BLYP predicts that NaYO2 (space group P63/mmc) (+2% uniaxial strain along [11-20]) has a computed E_g (direct) of 3.856 eV.
HISS+SOC gives Re3Si4 (space group I4/mmm) (at 16 GPa) a density of electronic states g(E) within roughly 0.2 eV on either side of the Fermi level of 0.270 states/eV per atom.
HSE06 predicts that Si5C3Ge2 (space group I-4m2, #119) (-1.6% (001) biaxial strain) has a computed bandgap energy of 0.00 eV.
LDA gives HfZrV10 (space group C2/m) (-1.6% biaxial strain in the (001) plane) a computed bandgap energy of 0.00 eV.
PBEsol gives Y2MgAl (space group P4/mmm, #123) a density of electronic states g(E) within roughly 0.2 eV on either side of the Fermi level of 0.679 states/eV per atom, a ⟨v_F⟩ of 2.932 10⁵ m/s, an isotropic shear modulus μ (Hill approximation) of 32.68 GPa, an E_Hill of 81.84 GPa, a C11 of 76.55 GPa and a C12 of 43.20 GPa.
HSE06 gives fluorite-type PtSn2 (space group Fm-3m, #225) a mean atomic volume of 22.6 Å3/atom. Experimentally, it has a volume of 22.19 Å³/atom (diffraction).
HSE06 predicts that MgYScHfO6 (space group R3, #146) (under biaxial strain of -3.6% in the (0001) plane, other dimensions fixed) has a computed bandgap energy of 6.42 eV.
r2SCAN+rVV10 gives Mg4Au4GaHg3 (space group P-43m) (remark: doubtful) a density of electronic states g(E) within roughly 0.4 eV on either side of the Fermi level of 0.409 states/eV per atom.
vdW-DF3-opt1 gives Ag2HgSnSe2Te2 (space group Fmm2, #42) a density of electronic states g(E) within roughly 0.2 eV on either side of the Fermi level of 0.127 states/eV per atom.
SevenNet-0 (machine-learned potential) predicts that TaIr5 (space group Cmmm) (+1.5% biaxial strain in the (001) plane) has a strain energy per atom of 5.595 meV/atom and an average in-plane normal stress (+ tensile, − compressive) of 3.891 GPa.
PET-OMat-S (machine-learned potential) gives Sr4Sc4In3Ga (space group I4mm) (+2% uniaxial strain along [110]) a strain energy per atom of 2.433 meV/atom and a uniaxial stress (tension positive) of 1.174 GPa.
SOGGA gives body-centered tetragonal zinc(II) oxide a wavenumber of the lowest-lying optical phonon at the Brillouin zone centre (negative if imaginary) of 29.42 cm-1.
WC predicts that K2NiF4-type Ca2SiO4 (space group I4/mmm) (+4.5% shear strain between [001] and [100]) has a wavenumber of the lowest-lying optical phonon at the Brillouin zone centre (negative if imaginary) of 201.9 cm-1.
GAM predicts that Zn2Ga2Sn2BiSb5 (space group C2) has a formation energy per atom of -0.02 eV/atom.
EAM (force field) gives Mg5Ni (space group P4/mmm, #123) (remark: doubtful: it relaxed to a cell whose proportions differ from the given one's by over 8%) an isotropic shear modulus μ (Hill approximation) of 19.76 GPa, an E_Hill of 51.80 GPa, a C11 of 79.23 GPa, a C12 of 19.03 GPa, a C13 of 39.11 GPa and a C33 of 57.74 GPa.
PET-OMat-S (machine-learned potential) gives Y2SnAlC (space group P4/mmm, #123) a bulk modulus B_0 of 84 GPa.
r²SCAN predicts that CaAg4P2 (space group Cmmm, #65) (-0.8% (001) biaxial strain) has a mean atomic volume of 18.2 Å3/atom.
r2SCAN+SOC gives AuAg2Zn (space group P4/mmm, #123) a formation energy per atom of -0.09 eV/atom.
vdW-DF2 gives Ca2In2S5 (space group P-3m1, #164) (-0.8% (0001) biaxial strain) a computed E_g (direct) of 0.390 eV.
MACE-MPA-0+D3(BJ) (machine-learned potential) gives Ba2InO3Cl (space group P4/nmm, #129) a mean atomic volume of 19.7 Å3/atom.
r²SCAN gives HfRu2B2 (space group I4/mmm) (at 4 GPa) (remark: without LO-TO splitting) a highest-frequency Γ mode without LO–TO splitting of 543 cm-1.
PBEsol predicts that ZrV2CuN (space group P4/mmm, #123) (in the unit cell of ZrTi2CuN) has a density of electronic states g(E) within roughly 0.2 eV on either side of the Fermi level of 0.819 states/eV per atom.
PET-MAD-S 1.6 (machine-learned potential) gives In2Ge2ScGaS6 (space group C2) a wavenumber of the lowest-lying optical phonon at the Brillouin zone centre (negative if imaginary) of -126.9 cm-1.
PBEsol predicts that ScSbS2 (space group C2/c, #15) has a formation energy per atom of -1.21 eV/atom.